Compound  Space group  System  Theory  Remark  Result  experiment
ordered MgSe0.125Te0.875  Fmm2, orthorhombic  -  MACE-MPA-0 (machine-learned potential)  -  shear modulus (Hill average) 12.76 GPa; Young's modulus (Hill average) 34.43 GPa; Poisson's ratio (Hill average) 0.348; longitudinal speed of sound in a polycrystal 3.878 km/s; transverse speed of sound in a polycrystal 1.870 km/s; elastic Debye temperature 194.8 K  -
FePt2Zn  P4/mmm, tetragonal  (001) in-plane biaxial strain of +2.4%, no out-of-plane cell relaxation  LDA  -  mean in-plane stress, positive in tension 10.84 GPa  -
MoBO4  I-4, tetragonal  -  r2SCAN  -  largest spin moment on one atom 0.817 μB; median energy of the optical transitions 6.644 eV  -
Ba2SrHf3O9  P4/mmm, tetragonal  at 1.5 GPa  r2SCAN  -  calculated band gap 4.23 eV  -
BaSr2Hg4  Immm  -1.5% biaxial strain in the (001) plane  HSE06  -  volume 33.4 Å³/atom  -
C16H11ClO  P1, triclinic  (001) in-plane biaxial strain of +1%, no out-of-plane cell relaxation  CAM-B3LYP  -  calculated smallest direct gap 5.817 eV  -
C4H20Cl6Ir2O6  P-1, triclinic  (001)-plane biaxial strain: +0.8%  r²SCAN+D3(BJ)  doubtful  electron effective mass 3.98 m_e  -
CdTiO3  I4/mcm  -  WC  -  electron effective mass 0.32 m_e  -
TaSn2PtS8  P3m1, trigonal  at the lattice parameters of TaSn2PtSe8  rev-vdW-DF2  -  density of states within about 0.4 eV of the Fermi level 0.253 states/eV per atom  -
Ba2FePbO6  Fm-3m, cubic  at 6 GPa  LDA+U+SOC  not the ground state  density of states within about 0.2 eV of the Fermi level 0.125 states/eV per atom; largest spin moment on one atom 3.594 μB; largest orbital moment on one atom, in size 0.015 μB  -
AgPS  Pnma, orthorhombic  applied [010]–[100] shear of +3%  r2SCAN  -  calculated band gap 0.39 eV  -
Cr6FeCoB4  Amm2, orthorhombic  (001)-plane biaxial strain: -0.8%  r2SCAN  -  lattice constant a 4.148 Å; lattice constant b 7.046 Å; lattice constant c 7.273 Å; density 7.343 g/cm³; mean distance to the nearest neighbour 2.123 Å; shortest distance from B to its first shell of neighbours 2.047 Å  -
InSbF6  C2/m, monoclinic  -  B3LYP  doubtful: the cell may not be fully relaxed  calculated smallest direct gap 5.226 eV  -
RuW3Ni2Co2Al8  Fmmm, orthorhombic  -  MACE-MPA-0 (machine-learned potential)  doubtful: it relaxed to a cell whose proportions differ from the given one's by over 8%  volume 13.3 Å³/atom  -
Mo4CoRh  F-43m, cubic  -  HSE06  -  density of states within about 0.2 eV of the Fermi level 0.587 states/eV per atom; spin polarisation near the Fermi level -5.38 %; shear modulus (Hill average) 81.66 GPa; Young's modulus (Hill average) 217.0 GPa; elastic constant C11 309.2 GPa; elastic constant C12 161.4 GPa  -
Mg2MoInO6  R3  -  SCAN  -  largest spin moment on one atom 0.857 μB  -
MoCoFe2  P4/mmm  -  r2SCAN  doubtful  density of states within about 0.2 eV of the Fermi level 0.731 states/eV per atom; mean Fermi velocity 3.315 10⁵ m/s; spin polarisation near the Fermi level -22.77 %; largest spin moment on one atom 2.311 μB  -
C4H4O2  P21, monoclinic  (001)-plane biaxial strain: +2%  HSE06+D3  -  lattice constant a 3.934 Å; lattice constant b 7.206 Å; lattice constant c 7.487 Å; density 1.342 g/cm³; mean distance to the nearest neighbour 1.124 Å; shortest distance from C to its first shell of neighbours 1.091 Å  C4H4O2 (P21): a = 7.887, b = 7.121, c = 3.937 Å (single crystal, single-crystal X-ray diffraction, on the paper's own axes)
MgCd4Zn2Te7  Imm2, orthorhombic  uniaxially strained by +2% along [100]  vdW-DF2  -  calculated smallest direct gap 0.646 eV  -
NaGaTe2  P-4m2  -0.5% biaxial strain in the (001) plane  r2SCAN  -  median energy of the optical transitions 4.695 eV; energy relative to the unstrained cell 0.351 meV/atom; mean in-plane stress, positive in tension -0.279 GPa  -
C28H22O2S4  P21/c, monoclinic  -  r²SCAN+D3(BJ)  without LO-TO splitting  highest zone-center phonon 3241 cm-1  -
SrCu  Pm-3m, cubic  -  PET-OMAD-S (machine-learned potential)  -  volume 25.3 Å³/atom  -
Ba4Hf3O10  I4/mmm, tetragonal  uniaxially strained by -3% along [001]  PBEsol  doubtful  hole mass (harmonic mean over directions) 2.055 m_e  -
C2H4P4  Cc, monoclinic  at 1.5 GPa  HSE06+D3  -  lowest optical phonon at the zone centre (negative if imaginary) 11.95 cm⁻¹  -